How well do first-principles methods describe Nb4AlC3 (P63/mmc)?

### Young's modulus
| source | value | notes |
|---|---|---|
| experiment | 306 GPa | - |
| r2SCAN+D4 | 382 GPa | calculated |
| PBE+D3 | 385 GPa | calculated |
| LAK | 368 GPa | calculated |
| revTPSS | 378 GPa | calculated |
| revPBE | 353 GPa | calculated |
| HSE06+D3 | 439 GPa | calculated |
| BEEF-vdW | 360 GPa | calculated |
| DFT-HSE06 | 400 GPa | calculated |
| PBE0 | 403 GPa | calculated |
| vdW-DF-cx | 375 GPa | calculated |
| DFT-r2SCAN | 376 GPa | calculated |
| DFT-PBEsol | 381 GPa | calculated |
| DFT-PBE | 361 GPa | calculated |
| DFT (LDA) | 392 GPa | calculated |

### Band gap
| source | value | notes |
|---|---|---|
| experiment | 0 eV | Ti4AlN3 type, metallic, no gap |
| rev-vdW-DF2 | 0.00 eV | calculated |
| DFT-HSE06 | 0.00 eV | calculated |
| rSCAN | 0.00 eV | calculated |
| r2SCAN+rVV10 | 0.00 eV | calculated |
| DFT-PBEsol | 0.00 eV | calculated |
| revTPSS | 0.00 eV | calculated |
| DFT-r2SCAN | 0.00 eV | calculated |
| DFT (LDA) | 0.00 eV | calculated |
| WC | 0.00 eV | calculated |
| OFR2 | 0.00 eV | calculated |
| revPBE | 0.00 eV | calculated |
| DFT-PBE | 0.00 eV | calculated |

### Longitudinal speed of sound
| source | value | notes |
|---|---|---|
| experiment | 7700 m/s, or 7.7 km/s | approximate, highly textured sample |
| experiment | 6611 m/s, or 6.611 km/s | approximate, probably nonstoichiometric |
| DFT-r2SCAN | 7.88 km/s | calculated |

### Shear modulus
| source | value | notes |
|---|---|---|
| experiment | 127 GPa | - |
| DFT-r2SCAN | 154 GPa | calculated |
| revTPSS | 155 GPa | calculated |
| DFT (LDA) | 160 GPa | calculated |
| DFT-PBEsol | 156 GPa | calculated |
| BEEF-vdW | 147 GPa | calculated |
| RPBE | 144 GPa | calculated |
| DFT-PBE | 148 GPa | calculated |
| PBE0 | 165 GPa | calculated |
| r2SCAN+rVV10 | 156 GPa | calculated |
| revPBE+D3 | 164 GPa | calculated |
| r2SCAN+D3 | 159 GPa | calculated |
| HSEsol | 169 GPa | calculated |
| HSE06+D3 | 181 GPa | calculated |
| DFT-HSE06 | 164 GPa | calculated |

### Lattice constant a
| source | value | notes |
|---|---|---|
| experiment | 3.123 Å | 413 MAX phase |
| experiment | 3.13 Å | - |
| experiment | 3.13 Å | powder, X-ray diffraction |
| vdW-DF3-opt2 | 3.136 Å | calculated |
| DFT-PBEsol | 3.12 Å | calculated |
| MS2 | 3.133 Å | calculated |
| DFT-PBE | 3.146 Å | calculated |
| PBE0 | 3.126 Å | calculated |
| rVV10 | 3.168 Å | calculated |
| DFT (LDA) | 3.106 Å | calculated |
| BEEF-vdW | 3.147 Å | calculated |
| LAK | 3.162 Å | calculated |
| B3LYP | 3.164 Å | calculated |
| DFT-r2SCAN | 3.142 Å | calculated |
| BLYP | 3.192 Å | calculated |
| DFT-HSE06 | 3.127 Å | calculated |
| AM05 | 3.114 Å | calculated |

### Lattice constant c
| source | value | notes |
|---|---|---|
| experiment | 24.109 Å | 413 MAX phase |
| experiment | 24.121 Å | powder, X-ray diffraction |
| experiment | 24.12 Å | MAX phase |
| experiment | 24.19 Å | 413 MAX, powder |
| B3LYP | 24.27 Å | calculated |
| vdW-DF-cx | 24.19 Å | calculated |
| revPBE | 24.4 Å | calculated |
| DFT-PBE | 24.29 Å | calculated |
| revPBE+D3 | 23.93 Å | calculated |
| optB88-vdW | 24.28 Å | calculated |
| r2SCAN+D3 | 24.16 Å | calculated |
| DFT-HSE06 | 24.12 Å | calculated |
| DFT-r2SCAN | 24.26 Å | calculated |
| SCAN | 24.24 Å | calculated |
| DFT-PBEsol | 24.12 Å | calculated |
| LAK | 24.48 Å | calculated |
| r2SCAN+rVV10 | 24.24 Å | calculated |
| PBE0 | 24.12 Å | calculated |